Computed values

[Boltzmann equation in the hybrid HSE06] ZnMnTi2O6 (zinc manganese titanium oxide) (R3): share of the lattice thermal conductivity that is tunnelling between modes at 300 K by the Boltzmann equation in HSE06 = 11.34 %, mean width of the phonons, as a share of their frequency, at 300 K by the Boltzmann equation in HSE06 = 3.42 %
[Boltzmann equation in the hybrid HSE06] Li4Ca3Si2N6 (C2/m): share of the lattice thermal conductivity that is tunnelling between modes at 300 K by the Boltzmann equation in HSE06 = 11.32 %, ratio of the best direction's lattice thermal conductivity to the worst's at 300 K by the Boltzmann equation in HSE06 = 1.31, lattice thermal conductivity in its worst direction at 300 K by the Boltzmann equation in HSE06 = 3.82 W/(m K), mean width of the phonons, as a share of their frequency, at 300 K by the Boltzmann equation in HSE06 = 2.32 %, mean lattice thermal conductivity in HSE06 at 300 K = 4.32 W/(m K)
[Boltzmann equation in the hybrid HSE06] InAlP2 (indium aluminum phosphide) (P-4m2): share of the lattice thermal conductivity that is tunnelling between modes at 300 K by the Boltzmann equation in HSE06 = 0.15 %, ratio of the best direction's lattice thermal conductivity to the worst's at 300 K by the Boltzmann equation in HSE06 = 1.45, lattice thermal conductivity in its worst direction at 300 K by the Boltzmann equation in HSE06 = 30.36 W/(m K), mean width of the phonons, as a share of their frequency, at 300 K by the Boltzmann equation in HSE06 = 0.54 %, mean lattice thermal conductivity at 300 K by the Boltzmann equation in HSE06 = 39.49 W/(m K), mean lattice thermal conductivity in HSE06 at 300 K in grains of 20 nm = 5.94 W/(m K)
[Boltzmann equation in the hybrid HSE06] BaCu2SnSe4 (P3121): share of the lattice thermal conductivity that is tunnelling between modes at 300 K by the Boltzmann equation in HSE06 = 19.85 %, ratio of the best direction's lattice thermal conductivity to the worst's at 300 K by the Boltzmann equation in HSE06 = 1.01, lattice thermal conductivity in its worst direction at 300 K by the Boltzmann equation in HSE06 = 0.93 W/(m K), mean width of the phonons, as a share of their frequency, at 300 K by the Boltzmann equation in HSE06 = 5.83 %, mean lattice thermal conductivity in HSE06 at 300 K = 0.932 W/(m K)
[Boltzmann equation in the hybrid HSE06] CuZn2AlS4 (copper zinc aluminum sulfide) (I-42m): share of the lattice thermal conductivity that is tunnelling between modes at 300 K by the Boltzmann equation in HSE06 = 1.24 %, ratio of the best direction's lattice thermal conductivity to the worst's at 300 K by the Boltzmann equation in HSE06 = 1.06, lattice thermal conductivity in its worst direction at 300 K by the Boltzmann equation in HSE06 = 10.86 W/(m K), mean width of the phonons, as a share of their frequency, in HSE06 at 300 K = 2.6 %, mean lattice thermal conductivity at 300 K by the Boltzmann equation in HSE06 = 11.08 W/(m K)
[Boltzmann equation in the hybrid HSE06+D3] InSbTe2 (R3m) (remark: relaxed again to a volume 10% smaller than its try's): share of the lattice thermal conductivity that is tunnelling between modes at 300 K by the Boltzmann equation in HSE06 = 14.00 %, mean width of the phonons, as a share of their frequency, at 300 K by the Boltzmann equation in HSE06 = 3.97 %
[Boltzmann equation in the hybrid HSE06] CuBeGaSe3 (Cm): share of the lattice thermal conductivity that is tunnelling between modes at 300 K by the Boltzmann equation in HSE06 = 0.73 %, ratio of the best direction's lattice thermal conductivity to the worst's at 300 K by the Boltzmann equation in HSE06 = 1.28, lattice thermal conductivity in its worst direction at 300 K by the Boltzmann equation in HSE06 = 8.58 W/(m K), mean width of the phonons, as a share of their frequency, at 300 K by the Boltzmann equation in HSE06 = 1.38 %, mean lattice thermal conductivity in HSE06 at 300 K = 9.66 W/(m K)
[Boltzmann equation in the hybrid HSE06] Li2Ti2O5 (lithium dititanate) (Ccc2): share of the lattice thermal conductivity that is tunnelling between modes at 300 K by the Boltzmann equation in HSE06 = 9.08 %, ratio of the best direction's lattice thermal conductivity to the worst's at 300 K by the Boltzmann equation in HSE06 = 1.41, lattice thermal conductivity in HSE06 at 300 K in the worst direction = 4.59 W/(m K), mean width of the phonons, as a share of their frequency, at 300 K by the Boltzmann equation in HSE06 = 2.26 %, mean lattice thermal conductivity at 300 K by the Boltzmann equation in HSE06 = 5.63 W/(m K)
[Boltzmann equation in the hybrid HSE06] CaCuF4 (I4/mcm): share of the lattice thermal conductivity that is tunnelling between modes at 300 K by the Boltzmann equation in HSE06 = 11.53 %, mean width of the phonons, as a share of their frequency, in HSE06 at 300 K = 3.3 %
[Boltzmann equation in the hybrid HSE06] murdochite-type Ni6MnO8: share of the lattice thermal conductivity that is tunnelling between modes at 300 K by the Boltzmann equation in HSE06 = 3.40 %, mean width of the phonons, as a share of their frequency, at 300 K by the Boltzmann equation in HSE06 = 1.79 %
[Boltzmann equation in the hybrid HSE06] La3WO6(BO3) (P6_3): share of the lattice thermal conductivity that is tunnelling between modes at 300 K by the Boltzmann equation in HSE06 = 24.59 %, ratio of the best direction's lattice thermal conductivity to the worst's at 300 K by the Boltzmann equation in HSE06 = 1.17, lattice thermal conductivity in HSE06 at 300 K in the worst direction = 1.69 W/(m K), mean width of the phonons, as a share of their frequency, at 300 K by the Boltzmann equation in HSE06 = 3.12 %, mean lattice thermal conductivity at 300 K by the Boltzmann equation in HSE06 = 1.78 W/(m K)
[Boltzmann equation in the hybrid HSE06] Gd2WO6 (gadolinium tungsten oxide) (P2_12_12_1): share of the lattice thermal conductivity that is tunnelling between modes at 300 K by the Boltzmann equation in HSE06 = 13.00 %, mean width of the phonons, as a share of their frequency, at 300 K by the Boltzmann equation in HSE06 = 2.50 %
[Boltzmann equation in the hybrid HSE06] chalcopyrite ZnSnP2 (I-42d): share of the lattice thermal conductivity that is tunnelling between modes at 300 K by the Boltzmann equation in HSE06 = 0.53 %, ratio of the best direction's lattice thermal conductivity to the worst's at 300 K by the Boltzmann equation in HSE06 = 1.05, lattice thermal conductivity in its worst direction at 300 K by the Boltzmann equation in HSE06 = 36.91 W/(m K), mean width of the phonons, as a share of their frequency, at 300 K by the Boltzmann equation in HSE06 = 0.36 %, mean lattice thermal conductivity in HSE06 at 300 K = 37.6 W/(m K); vs lab value: thermal conductivity = 4.2 W/(m K) (polycrystal, 300 K, flash thermal diffusivity)
[Boltzmann equation in the hybrid HSE06] InGaO2 (indium gallium oxide) (R-3m): share of the lattice thermal conductivity that is tunnelling between modes at 300 K by the Boltzmann equation in HSE06 = 0.98 %, mean width of the phonons, as a share of their frequency, at 300 K by the Boltzmann equation in HSE06 = 1.82 %
[Boltzmann equation in the hybrid HSE06] Mg4ZnSe5 (R3m): share of the lattice thermal conductivity that is tunnelling between modes at 300 K by the Boltzmann equation in HSE06 = 0.93 %, ratio of the best direction's lattice thermal conductivity to the worst's at 300 K by the Boltzmann equation in HSE06 = 1.40, lattice thermal conductivity in its worst direction at 300 K by the Boltzmann equation in HSE06 = 10.84 W/(m K), mean width of the phonons, as a share of their frequency, at 300 K by the Boltzmann equation in HSE06 = 0.78 %, mean lattice thermal conductivity at 300 K by the Boltzmann equation in HSE06 = 13.70 W/(m K), mean lattice thermal conductivity in HSE06 at 300 K in grains of 20 nm = 3.7 W/(m K)
[Boltzmann equation in the hybrid HSE06] orthorhombic BaZn2As2: share of the lattice thermal conductivity that is tunnelling between modes at 300 K by the Boltzmann equation in HSE06 = 7.96 %, ratio of the best direction's lattice thermal conductivity to the worst's at 300 K by the Boltzmann equation in HSE06 = 1.75, lattice thermal conductivity in its worst direction at 300 K by the Boltzmann equation in HSE06 = 1.60 W/(m K), mean width of the phonons, as a share of their frequency, at 300 K by the Boltzmann equation in HSE06 = 1.97 %, mean lattice thermal conductivity at 300 K by the Boltzmann equation in HSE06 = 2.06 W/(m K), mean lattice thermal conductivity in HSE06 at 300 K in grains of 50 nm = 1.3 W/(m K)
[Boltzmann equation in the hybrid HSE06] Sr6SnO8 (strontium tin oxide) (Fm-3m): share of the lattice thermal conductivity that is tunnelling between modes at 300 K by the Boltzmann equation in HSE06 = 6.92 %, ratio of the best direction's lattice thermal conductivity to the worst's at 300 K by the Boltzmann equation in HSE06 = 1.00, lattice thermal conductivity in HSE06 at 300 K in the worst direction = 5.04 W/(m K), mean width of the phonons, as a share of their frequency, at 300 K by the Boltzmann equation in HSE06 = 2.80 %, mean lattice thermal conductivity at 300 K by the Boltzmann equation in HSE06 = 5.04 W/(m K)
[Boltzmann equation in the hybrid HSE06] InGa2AlO6 (C2/c): share of the lattice thermal conductivity that is tunnelling between modes at 300 K by the Boltzmann equation in HSE06 = 3.00 %, ratio of the best direction's lattice thermal conductivity to the worst's at 300 K by the Boltzmann equation in HSE06 = 1.61, lattice thermal conductivity in its worst direction at 300 K by the Boltzmann equation in HSE06 = 9.82 W/(m K), mean width of the phonons, as a share of their frequency, in HSE06 at 300 K = 1.2 %, mean lattice thermal conductivity in HSE06 at 300 K = 12.35 W/(m K)
[Boltzmann equation in the hybrid HSE06] AlVO3 (aluminum vanadium oxide) (R-3): share of the lattice thermal conductivity that is tunnelling between modes at 300 K by the Boltzmann equation in HSE06 = 2.20 %, mean width of the phonons, as a share of their frequency, in HSE06 at 300 K = 1.0 %
[Boltzmann equation in the hybrid HSE06] monoclinic silver monoxide: share of the lattice thermal conductivity that is tunnelling between modes at 300 K by the Boltzmann equation in HSE06 = 1.44 %, ratio of the best direction's lattice thermal conductivity to the worst's at 300 K by the Boltzmann equation in HSE06 = 1.86, lattice thermal conductivity in its worst direction at 300 K by the Boltzmann equation in HSE06 = 6.66 W/(m K), mean width of the phonons, as a share of their frequency, at 300 K by the Boltzmann equation in HSE06 = 1.23 %, mean lattice thermal conductivity in HSE06 at 300 K = 9.4 W/(m K)
[Boltzmann equation in the hybrid HSE06] Ca4SbAsO (I4mm): share of the lattice thermal conductivity that is tunnelling between modes at 300 K by the Boltzmann equation in HSE06 = 4.54 %, ratio of the best direction's lattice thermal conductivity to the worst's at 300 K by the Boltzmann equation in HSE06 = 1.52, lattice thermal conductivity in its worst direction at 300 K by the Boltzmann equation in HSE06 = 2.59 W/(m K), mean width of the phonons, as a share of their frequency, in HSE06 at 300 K = 2.0 %, mean lattice thermal conductivity at 300 K by the Boltzmann equation in HSE06 = 3.50 W/(m K)
[Boltzmann equation in the hybrid HSE06] CsCuZrS3 (Cmcm): share of the lattice thermal conductivity that is tunnelling between modes at 300 K by the Boltzmann equation in HSE06 = 8.54 %, ratio of the best direction's lattice thermal conductivity to the worst's at 300 K by the Boltzmann equation in HSE06 = 4.45, lattice thermal conductivity in its worst direction at 300 K by the Boltzmann equation in HSE06 = 0.78 W/(m K), mean width of the phonons, as a share of their frequency, at 300 K by the Boltzmann equation in HSE06 = 3.64 %, mean lattice thermal conductivity in HSE06 at 300 K = 2.28 W/(m K)
[Boltzmann equation in the hybrid HSE06] BeZnSn2As4 (beryllium zinc tin arsenide) (I-42m): share of the lattice thermal conductivity that is tunnelling between modes at 300 K by the Boltzmann equation in HSE06 = 0.00 %, ratio of the best direction's lattice thermal conductivity to the worst's at 300 K by the Boltzmann equation in HSE06 = 1.23, lattice thermal conductivity in its worst direction at 300 K by the Boltzmann equation in HSE06 = 18.18 W/(m K), mean width of the phonons, as a share of their frequency, at 300 K by the Boltzmann equation in HSE06 = 0.50 %, mean lattice thermal conductivity in HSE06 at 300 K = 21.01 W/(m K)
[Boltzmann equation in the hybrid HSE06] InAlAs2 (R3m): share of the lattice thermal conductivity that is tunnelling between modes at 300 K by the Boltzmann equation in HSE06 = 0.20 %, ratio of the best direction's lattice thermal conductivity to the worst's at 300 K by the Boltzmann equation in HSE06 = 1.32, lattice thermal conductivity in its worst direction at 300 K by the Boltzmann equation in HSE06 = 21.70 W/(m K), mean width of the phonons, as a share of their frequency, at 300 K by the Boltzmann equation in HSE06 = 0.48 %, mean lattice thermal conductivity at 300 K by the Boltzmann equation in HSE06 = 26.37 W/(m K), mean lattice thermal conductivity in HSE06 at 300 K in grains of 20 nm = 4.82 W/(m K)
[Boltzmann equation in the hybrid HSE06] CaBeSe2 (calcium beryllium selenide) (Fdd2): share of the lattice thermal conductivity that is tunnelling between modes at 300 K by the Boltzmann equation in HSE06 = 6.82 %, ratio of the best direction's lattice thermal conductivity to the worst's at 300 K by the Boltzmann equation in HSE06 = 1.50, lattice thermal conductivity in its worst direction at 300 K by the Boltzmann equation in HSE06 = 2.43 W/(m K), mean width of the phonons, as a share of their frequency, at 300 K by the Boltzmann equation in HSE06 = 1.79 %, mean lattice thermal conductivity at 300 K by the Boltzmann equation in HSE06 = 2.97 W/(m K), mean lattice thermal conductivity in HSE06 at 300 K in grains of 20 nm = 1.65 W/(m K)
[Boltzmann equation in the hybrid HSE06] Ni2V4O9 (Cc): share of the lattice thermal conductivity that is tunnelling between modes at 300 K by the Boltzmann equation in HSE06 = 8.16 %, mean width of the phonons, as a share of their frequency, at 300 K by the Boltzmann equation in HSE06 = 1.63 %
[Boltzmann equation in the hybrid HSE06] Sc2O2Se (P6_3/mmc): share of the lattice thermal conductivity that is tunnelling between modes at 300 K by the Boltzmann equation in HSE06 = 1.90 %, ratio of the best direction's lattice thermal conductivity to the worst's at 300 K by the Boltzmann equation in HSE06 = 1.05, lattice thermal conductivity in HSE06 at 300 K in the worst direction = 12.41 W/(m K), mean width of the phonons, as a share of their frequency, at 300 K by the Boltzmann equation in HSE06 = 1.38 %, mean lattice thermal conductivity at 300 K by the Boltzmann equation in HSE06 = 12.80 W/(m K)
[Boltzmann equation in the hybrid HSE06] wurtzite boron monophosphide (P6_3mc): share of the lattice thermal conductivity that is tunnelling between modes at 300 K by the Boltzmann equation in HSE06 = 0.01 %, ratio of the best direction's lattice thermal conductivity to the worst's at 300 K by the Boltzmann equation in HSE06 = 1.24, lattice thermal conductivity in its worst direction at 300 K by the Boltzmann equation in HSE06 = 408.07 W/(m K), mean width of the phonons, as a share of their frequency, in HSE06 at 300 K = 0.1 %, mean lattice thermal conductivity in HSE06 at 300 K = 472.32 W/(m K); vs lab value: BP (F-43m): thermal conductivity = 540 W/(m K)
[Boltzmann equation in the hybrid HSE06] V2O3F3 (P1): share of the lattice thermal conductivity that is tunnelling between modes at 300 K by the Boltzmann equation in HSE06 = 7.53 %, mean width of the phonons, as a share of their frequency, in HSE06 at 300 K = 3.0 %
[Boltzmann equation in the hybrid HSE06] In4AsP3 (Amm2): share of the lattice thermal conductivity that is tunnelling between modes at 300 K by the Boltzmann equation in HSE06 = 0.19 %, ratio of the best direction's lattice thermal conductivity to the worst's at 300 K by the Boltzmann equation in HSE06 = 1.15, lattice thermal conductivity in HSE06 at 300 K in the worst direction = 37.8 W/(m K), mean width of the phonons, as a share of their frequency, at 300 K by the Boltzmann equation in HSE06 = 0.59 %, mean lattice thermal conductivity at 300 K by the Boltzmann equation in HSE06 = 40.43 W/(m K)
[Boltzmann equation in the hybrid HSE06] CaHgO2 (calcium mercury oxide) (R-3m): share of the lattice thermal conductivity that is tunnelling between modes at 300 K by the Boltzmann equation in HSE06 = 1.23 %, ratio of the best direction's lattice thermal conductivity to the worst's at 300 K by the Boltzmann equation in HSE06 = 1.58, lattice thermal conductivity in its worst direction at 300 K by the Boltzmann equation in HSE06 = 11.67 W/(m K), mean width of the phonons, as a share of their frequency, at 300 K by the Boltzmann equation in HSE06 = 2.09 %, mean lattice thermal conductivity in HSE06 at 300 K = 13.94 W/(m K)
[Boltzmann equation in the hybrid HSE06] Ca2Sn3O8 (calcium tin oxide) (C2/m): share of the lattice thermal conductivity that is tunnelling between modes at 300 K by the Boltzmann equation in HSE06 = 2.73 %, ratio of the best direction's lattice thermal conductivity to the worst's at 300 K by the Boltzmann equation in HSE06 = 1.82, lattice thermal conductivity in its worst direction at 300 K by the Boltzmann equation in HSE06 = 6.93 W/(m K), mean width of the phonons, as a share of their frequency, at 300 K by the Boltzmann equation in HSE06 = 1.33 %, mean lattice thermal conductivity in HSE06 at 300 K = 10.24 W/(m K)